Calculated properties

Task: estimate the LAK result for α-AgGaO<sub>2</sub> (-2% biaxial strain in the (0001) plane).
Answer: V/N 12 Å³ per atom
Experiment gives unstrained AgGaO2 (Pna21) a volume of 13.59 Å³/atom (293 K, diffraction).

Q: What does N12 give for TiGeTe<sub>4</sub> (P2<sub>1</sub>2<sub>1</sub>2, orthorhombic)?
A: The V/N is 27 Å³ per atom.

Q: What does r2SCAN+SOC give for CdSnAsSb (I212121)?
A: The V/N is 32 Å³ per atom.

Task: estimate the PBEsol result for SnSi<sub>3</sub>O<sub>8</sub> (Cmmm, orthorhombic).
Answer: V/N 9 Å³ per atom

Q: What does PBEsol give for Ti<sub>2</sub>Ag (I4/mmm, tetragonal) (-1.5% uniaxial strain along [001])?
A: The V/N is 17 Å³ per atom.

Task: estimate the r2SCAN result for Nb<sub>4</sub>Ru (Fmmm, orthorhombic).
Answer: V/N 17 Å³ per atom

Task: estimate the r2SCAN result for Mg<sub>2</sub>Y<sub>6</sub>Ga<sub>3</sub>Si (I4mm, tetragonal) (-2.4% biaxial strain in the (001) plane).
Answer: V/N 24 Å³ per atom

Q: What does r2SCAN+SOC give for Na3BiS4 (I-42m)?
A: The V/N is 30 Å³ per atom.